r2SCAN+D4 run on γ-InSe finished: formation energy from the elements = -0.67 eV/atom [expt.: formation enthalpy = -118 kJ/mol (at 298 K)]
TASK run on stannite Cu2ZnGeSe4 (I-42m), on the r2SCAN structure finished: theoretical E_gap = 0.46 eV [expt.: Cu2ZnGeSe4 (phase not stated): band gap = 1.63 eV (direct)]
r2SCAN+D4 run on hexagonal Laves phase ScFe2 (P6_3/mmc) finished: Sc spin moment = 0.72 μB, Fe spin moment = 2.46 μB
LAK run on Pb2(VO)3(SeO3)5 (Pnma) finished: cell length a = 17.145 Å, b lattice parameter = 10.834 Å, lattice parameter c = 9.109 Å [expt.: a = 17.013, b = 10.71, c = 9.059 Å (293 K, diffraction, on the paper's own axes)]
r2SCAN with independent particles and HSE06's gap, at long wavelengths run on CdIn2S4 (Fd-3m), single point on the r2SCAN geometry finished: RI = 2.49, Δn = 0.000 [expt.: refractive index = 2.55]
B3LYP run on xenotime-type ScPO4 finished: theoretical E_gap = 6.74 eV [expt.: band gap = 7.2 eV]
LAK run on AlI3 (P21/c) finished: formation energy from the elements = -0.70 eV/atom [expt.: formation enthalpy = -72.8 kcal/mol (298 K)]
revPBE+D3 run on orthoferrite YbFeO3 (Pnma) finished: mean atomic volume = 10.6 A^3/atom [expt.: volume = 11.01 Å³/atom (diffraction)]